Calculated properties

Formula  Space group  Case  Functional  Result  experiment
MgMnTa₂Se₆  P3  -  r²SCAN+rVV10  theoretical band-gap energy 0.00 eV  -
YPt  Cmcm  compare: elements  BEEF-vdW  E_f (BEEF-vdW) -1.257 eV per atom; standard deviation σ_BEEF of the formation energy E_f 0.195 eV per atom  YPt (phase not stated): formation enthalpy = -208 kJ/mol, or -1.078 eV/atom (298 K, high temperature calorimetry)
Pt₂NiIn  Cmcm  -  r²SCAN  E_f -0.34 eV per atom  -
tetragonal scheelite BiVO4  I41/a  -  the RPA on two polymorphs  RPA correction to the energy relative to the starting structure 0.0 meV/atom; ΔE_RPA relative to the initial structure 0.0 meV/atom  -
ZrMo₂O₆  Pnnm  -  r²SCAN  net spin moment 0.00 μ_B/atom  -
Bi2ZnZrO6  Pba2  -  r²SCAN+rVV10  E_f -2.09 eV per atom  -
zirconyl nitrate  P2₁  -  r²SCAN+rVV10  density ρ 2.80 g/cc; energy above the lowest-energy combination of other phases 39 meV/atom; cohesive energy (E_coh) 4.83 eV per atom  -
germanium selenide  P2₁3  -  r²SCAN  bulk modulus K 15 GPa  GeSe (Pnma): bulk modulus = 37.9 GPa